When MgHg₂Zn₃Se₆ [P3m1, no. 156] is calculated with HSE06, the CBM effective mass is 0.10 mₑ.
When Zr4C5 [I4/m] (on the lattice of Ti4C5) is calculated with HSE06, the computed bandgap energy is 0.00 eV.
We ran PBEsol+D3(BJ) on KNaSe [F4̄3m, no. 216] and found that its energy of mixing ΔE_mix (reference states: Na₂Se and K₂Se, both in space group Fm3̄m) is 49.15 meV atom⁻¹.
We ran SevenNet-l3i5 (machine-learned potential) on SrCo2Ge2 [I4/mmm] and found that its cell volume per atom is 17.9 Å^3/atom.
When SrCuSn [P6₃/mmc, no. 194] is calculated with PBEsol, the K_0 is 47 GPa.
When TbRu2B2 [I4/mmm] is calculated with r2SCAN, the cell volume per atom is 14.7 Å^3/atom.
When Li2AgBiCl6 [R3] is calculated with DD-RSH-CAM+SOC, the computed bandgap energy is 4.73 eV.
We ran LDA on ZnSbI [Cmcm, no. 63] and found that its computed lowest direct bandgap is 0.382 eV.
When unstrained LiNbO3 (R3c) is measured, the smallest direct gap is 4.12 eV (optical absorption). We ran HSE06 on ilmenite LiNbO₃ (+0.5% equibiaxial strain in (0001)) and found that its computed lowest direct bandgap is 5.490 eV.
We ran r²SCAN+rVV10+SOC on K2Pd2PtTe4 [C2/m] and found that its formation enthalpy is -0.64 eV/atom.
We ran r²SCAN+SOC on Lu₂AsBi [R3̄m, no. 166] (-1.2% equibiaxial strain in (0001)) and found that its cell volume per atom is 25.5 Å^3/atom.
When Mn₂FeNi [Pmm2, no. 25] (4 GPa) is calculated with PET-OMat-S (machine-learned potential) (remark: without LO-TO splitting), the highest phonon wavenumber at q = 0 (without LO–TO splitting) is 318 cm-1.